DFT results

MgBe3Se3Te [Pmm2] by LDA → theoretical Eg^dir 1.877 eV
Li2Ga2S3Se [C2], [001]–[010] shear strain: +4.5% by r²SCAN (remark: without LO-TO splitting) → highest phonon wavenumber at q = 0 (without LO–TO splitting) 377 1/cm
CsRbCaFI3 [Imm2] by MS2 (remark: doubtful: it includes the strain energy of another functional's geometry) → formation energy from the elements -2.16 eV/atom
Sn2SSeTe2 [P3m1] by optB88-vdW → C33 25.07 GPa, C44 6.35 GPa, Poisson's ratio (Voigt–Reuss–Hill average) 0.338
monoclinic Ga2S3 [Cc], at 8 GPa by PET-MAD-S 1.6 (machine-learned potential) → atomic volume 19.0 A^3/atom [expt.: Ga2S3 (Cc) at ambient pressure: volume 21.34 Å³/atom (294 K, diffraction)]
Sr3CaSiGeO8 [C2] by PBEsol → εs 9.6
scrutinyite (lead dioxide), ε_[100] = -0.5%, uniaxial by LDA → E(ε) − E(0) 0.080 meV atom⁻¹, uniaxial stress (tension positive) -0.420 GPa
Ti2CN [I4_1/amd] by PBEsol → theoretical VBM–CBM gap 0.00 eV